r2SCAN+U run on La2Pu2O7 in Fd-3m finished: V/N = 15.8 Å³ per atom
r2SCAN+rVV10 run on C16H10AuN6NaS6 in P2_1/c finished: V/N = 13.2 Å³ per atom
DFT (r2SCAN) run on strontium technetium nitride (SrTcN3) in C2/c finished: V/N = 16.6 Å³ per atom
DFT (r2SCAN) run on intermetallic Sc6MgAl5 in Cmmm finished: V/N = 19.7 Å³ per atom
DFT (r2SCAN) run on Hf2Se3 in P21/m finished: V/N = 23.2 Å³ per atom
DFT (r2SCAN) run on V2MoPt8 in C2/m finished: V/N = 14.9 Å³ per atom
r2SCAN+U run on Ba3TiTa2O9 in P-1 finished: V/N = 13.8 Å³ per atom
DFT (r2SCAN) run on iron tungsten silicide (Fe2WSi) in P4/mmm finished: V/N = 12.3 Å³ per atom
DFT (r2SCAN) run on intermetallic Hf6MnGa2 in P-62m finished: V/N = 19.5 Å³ per atom
DFT (r2SCAN) run on La13Ag2 in P-1 finished: V/N = 35.2 Å³ per atom
DFT (r2SCAN) run on scandium hafnium palladium germanide (Sc2HfPd3Ge3) in Amm2 finished: V/N = 17.0 Å³ per atom
r2SCAN+rVV10 run on C16H11N3O2 in P-1 finished: V/N = 9.6 Å³ per atom
DFT (r2SCAN) run on intermetallic CaAuIn in P-62m finished: V/N = 23.8 Å³ per atom; vs experiment: CaAuIn (Pnma): volume 23.72 Å³/atom (diffraction)
r2SCAN+rVV10 run on CsH4I3 in C2/m finished: V/N = 30.7 Å³ per atom
DFT (r2SCAN) run on intermetallic SrCu4Sn in F-43m finished: V/N = 16.6 Å³ per atom
DFT (r2SCAN) run on LaRhAl3 in I4mm finished: V/N = 20.2 Å³ per atom